First-principles data

Task: estimate the DFT-HSE06 result for Ti12Cu3Ni (I4/mmm) (remark: doubtful: it includes the strain energy of another functional's geometry).
Answer: mixing energy relative to Ti₃Cu and Ti₃Ni in the P4/mmm structure 6.121 meV/atom

Q: What does DFT-PBEsol give for Mn substituting for Fe (14-fold site) in Fe3GaAl2 (P4/mmm) (1 in 12)?
A: The N(E) within ~0.4 eV of EF is 1.058 states/eV per atom, the net spin magnetisation per cell is 9.435 Bohr magnetons and the highest spin magnetic moment among all atomic sites is 2.374 Bohr magnetons.

Q: What does DFT-r2SCAN give for Pd_Cu⁰ in ScPdCuSn (F-43m) (supercell of 32 atoms)?
A: The mean radial displacement of the defect's first coordination shell (positive outward) is 0.020 angstrom and the largest displacement of a host atom is 0.032 angstrom.

Task: estimate the DFT-r2SCAN result for ordered CoZnSn₀.₅Si₀.₂₅Ge₀.₂₅ (Imm2).
Answer: N(E) within ~0.4 eV of EF 0.555 states/eV per atom and mixing energy relative to Co₂Zn₂SnSi and Co₂Zn₂SnGe in the Amm2 structure -0.238 meV/atom

Q: What does DFT (LDA) give for Sc_Rh⁰ in ScNbRuRh (F-43m) (32-atom host supercell, chemical potentials taken from the elemental phases) (remark: doubtful: it includes the strain energy of another functional's geometry)?
A: The energy of formation is 1.21 eV.

Task: estimate the rVV10 result for a neutral Se vacancy (site 2 of 4) in HfZr2TaSe8 (C2/m) (24-atom cell).
Answer: N(E) within ~0.4 eV of EF 0.522 states/eV per atom

Task: estimate the MS-PBEl result for a (110) slab of TiW₄ (I4/m) (14.9 Å thick film).
Answer: WF 3.97 eV

Q: What does DFT-r2SCAN give for AuCu3-type YTl3 (Pm-3m)?
A: The length of lattice vector a is 4.733 angstrom.
Experiment gives it a = 4.678 Å (experimental value quoted from Havinga et al. 1970).

Q: What does DFT-PBEsol give for a (001) slab of Ta₂NiSi₂ (C2/m) (8.0 Å thick film)?
A: The E_surf is 2.70 J m-2.

Task: estimate the DFT-PBEsol result for La₃As₂S (P-3m1).
Answer: N(E) within ~0.2 eV of EF 0.331 states/eV per atom, shear modulus (VRH average) 43.61 GPa, polycrystalline Young's modulus (Hill) 109.9 GPa, elastic tensor component C11 132.9 GPa, elastic tensor component C12 41.39 GPa and elastic tensor component C13 57.48 GPa

Task: estimate the r2SCAN+D3(BJ)-ATM result for Sr_Ca in CaCuPtGe₂ (I-4m2) (substituted fraction x = 1/5).
Answer: substitutional energy 0.07 eV

Q: What does DFT (LDA) give for Vac_Sc⁰ in CaScS₂ (R-3m) (supercell of 28 atoms)?
A: The N(E) within ~0.4 eV of EF is 0.350 states/eV per atom.

Q: What does AM05 give for K₂LiAlH₆ (Fm-3m)?
A: The volume per atom is 11.8 Å3/atom.

Q: What does DFT-r2SCAN give for Ta_W (site 1 of 2) in MgW₄Ir₅ (P4/mmm) (substituted fraction x = 1/16)?
A: The substitutional energy is -0.67 eV.

Q: What does PET-OMAD-S (machine-learned potential) give for N_As⁰ (next to 3 Ga and 1 In) in ordered In₀.₅Ga₂.₅N₂As (Cm) (36-atom host supercell, chemical potentials taken from the elemental phases)?
A: The energy of formation is -0.89 eV.

Q: What does DFT-r2SCAN give for a (101) slab of LaCoSb₂ (P4/nmm) (11.9 Å thick film)?
A: The N(E) within ~0.2 eV of EF is 0.430 states/eV per atom, the spin polarisation of the electronic states near the Fermi level is -35.95 % and the highest spin magnetic moment among all atomic sites is 1.484 Bohr magnetons.

Q: What does DFT-HSE06 give for Pb substituting for In (site 6 of 8) in In4NP3 (R3m) (4.17% Pb)?
A: The theoretical E_gap (HOMO-LUMO) is 0.000 eV.

Task: estimate the DFT-r2SCAN result for TaVIr₂Ge₂ (Pm).
Answer: theoretical max. energy gap near EF 0.604 eV and theoretical E_gap (HOMO-LUMO) 0.604 eV

Task: estimate the DFT-r2SCAN result for a (10-10) slab of Zr₃RuZn₂ (P-3m1) (15.9 Å thick film).
Answer: E_surf 1.77 J m-2

Q: What does HSE12 give for a (010) slab of MgCd₂SSe₂ (Imm2) (12.6 Å thick film)?
A: The CBM depth below vacuum is 3.92 eV.

Task: estimate the DFT-HSE06 result for a (100) slab of MgLaGa₂Al (I-4m2) (8.6 Å thick film).
Answer: N(E) within ~0.2 eV of EF 0.459 states/eV per atom

Q: What does DFT-PBEsol give for Vac_Hf⁰ (8-fold site) in Hf₅Ga₃ (P6₃/mcm) (32-site supercell, μ_Ga at the Ga-rich limit)?
A: The energy of formation is 1.95 eV.

Task: estimate the PET-MAD-S 1.6 (machine-learned potential) result for a neutral Rb vacancy (9-fold site) in Cs4Rb2SbBi (P-6m2) (32-atom cell, from the pure elements).
Answer: energy of formation 1.05 eV

Q: What does r2SCAN+SOC give for the (110) surface of W5Mo (P4/mmm) (8.9 Å film)?
A: The E_surf is 3.48 J m-2.